orthorhombic SrAc₂Te₃ (Immm) was studied in r2SCAN+rVV10, where its formation energy equals -1.84 eV/atom.
Within r2SCAN+rVV10, tetragonal LiAcSb₂Se (P4/nmm) is found to have an energy above competing phases of 36 meV/atom and a states at Fermi level of 0.32 per eV per atom.
tetragonal Lu₅YCu₄ (P4/mmm) (pair: Lu Y) was studied in PET-OMATPES, in a cluster expansion on structures that the potential relaxed and DFT didn't, where its disordering temperature by a learned potential's cluster expansion equals 400 K, its temperature of full disorder by a learned potential's cluster expansion equals 2160 K, its share of antisites at 1000 K by a learned potential's cluster expansion equals 63.8 % and its ordering energy by a learned potential's cluster expansion equals 10 meV per atom.
Within hybrid DFT (HSE06), orthorhombic Sc₂Hf₂O₇ (Amm2) is found to have a calculated least direct gap of 5.15 eV.
Within r2SCAN+rVV10, Sc2Ta4O2Se11 (C2/m) is found to have a volume of 23.4 Å³/atom.
hexagonal HfPb₂ (P6₂22) was studied in DFT (r2SCAN), where its density equals 13.31 g/cm³, its energy above competing phases equals 120 meV/atom, its cohesive energy equals 3.96 eV/atom and its states at Fermi level equals 0.45 per eV per atom.
Within DFT (r2SCAN), monoclinic NaGaCr₂O₈ (C2/m) is found to have a share of the lattice thermal conductivity that is tunnelling between modes in r2SCAN at 300 K of 15 %, a ratio of the best direction's lattice thermal conductivity to the worst's at 300 K by the Boltzmann equation in r2SCAN of 3.07 and a share of the heat-carrying phonons' scattering that is by four-phonon collisions at 300 K by the Boltzmann equation in r2SCAN of 21 %.
SiNCl (Pmmn) was studied in r2SCAN, of the electrons alone, where its birefringence equals 0.191 and its refractive index equals 1.980.
orthorhombic Rb₃LuGe₃O₉ (P2₁2₁2₁) was studied in DFT (r2SCAN), where its energy above competing phases equals 16 meV/atom.
monoclinic PtGaSe (P2₁/c) was studied in hybrid DFT (HSE06), where its net magnetic moment equals 0.00 μB/atom.
Within r2SCAN+rVV10, glaserite-type Tl2MoO4 (P-3m1) (remark: without LO-TO splitting) is found to have a highest zone-center phonon frequency of 913 cm-1.
CaSnO3 (R-3) was studied in the Bethe-Salpeter equation (on r2SCAN's bands, from G0W0's gap), where its calculated photon energy of the first bright exciton (counted from G0W0's gap) equals 5.36 eV.
hexagonal MoN₂ (molybdenum dinitride) (P6₃/mmc) was studied in DFT (r2SCAN), where its calculated least direct gap equals 1.29 eV.
orthorhombic NaIOF₂ (Cmc2₁) was studied in DD-r2SCANH with spin-orbit coupling, where its excess of the least direct gap over the band gap by DD-r2SCANH equals 0.10 eV.
tetragonal Ba₃PtHg (I4mm) was studied in DFT (r2SCAN), where its net magnetic moment equals 0.00 μB/atom.
hexagonal NaSnP (P6₃mc) was studied in DFT (r2SCAN), where its electronic permittivity equals 9.00.
Within DFT (r2SCAN), hexagonal Sc₂Os₃Si (P6₃/mmc) (remark: the magnetic order is undecided) is found to have a largest atomic moment of 0.47 μB, a magnetisation of 0.18 T, a size of the spin polarisation at Fermi level of 26 % and a lead of parallel spins over the best other order of 3 meV per magnetic atom.
Within r2SCAN, of the electrons alone, at long wavelengths, orthorhombic LiAuSe (Cmme) is found to have a birefringence of 0.520 and a refractive index of 2.512.
Within DFT (r2SCAN), cubic NaMoO₃ (Pm3̄m) is found to have a formation energy of -2.19 eV/atom.
Within DFT (r2SCAN), tetragonal BaIn₂Al₂ (I4/mmm) is found to have a phonon-limited resistivity at 300 K of 16.8 μΩ cm.
rhombohedral K₂Na₂BaSb₂ (R3̄m) was studied in DFT (r2SCAN), where its density equals 3.34 g/cm³, its energy above competing phases equals 24 meV/atom and its cohesive energy equals 2.34 eV/atom.
orthorhombic CdSb (cadmium antimonide) (Pbca) was studied in hybrid DFT (HSE06), where its calculated band gap equals 0.53 eV. In experiments on it, the band gap is 0.45 eV (300 K, quoted from Ermanis and Miller).
trigonal K₃AlSb₂O₆ (P3̄m1) was studied in DFT (r2SCAN), where its density equals 4.15 g/cm³ and its cohesive energy equals 4.28 eV/atom.
Within r2SCAN+rVV10, monoclinic Nb₂Se₃ (P2₁/m) is found to have a volume of 20.3 Å³/atom. Experiment gives it a volume of 20.02 Å³/atom (diffraction).
YAl4B (P6/mmm) was studied in DFT-PBE, where its net magnetic moment equals 0.00 μB/atom.
Within DFT (r2SCAN), Ra2DyBiO6 (Fm-3m) is found to have a shear modulus of 78 GPa and a Young's modulus of 194 GPa.
Ga2SnSiS6 (P1) was studied in DFT (r2SCAN), where its electronic permittivity equals 5.82.
monoclinic Hg₂SO₃F₂ (P2₁/m) was studied in r2SCAN+D4, where its volume equals 19.2 Å³/atom.
BaCaBi (I4/mmm) was studied in r2SCAN+rVV10, where its volume equals 38.9 Å³/atom.
hexagonal BaIr₂Al₉ (P6/mmm) was studied in DFT (r2SCAN), where its resistivity at 300 K of a square wire 8 nm wide in r2SCAN equals 34.0 μΩ cm.
double perovskite Ba2ScTaO6 (Fm-3m) was studied in DD-r2SCANH with spin-orbit coupling, where its excess of the least direct gap over the band gap by DD-r2SCANH equals 0.00 eV.
Within anisotropic Eliashberg theory in PBEsol, orthorhombic ThReAl (Imma) is found to have a superconducting temperature by anisotropic Eliashberg theory of 4.6 K.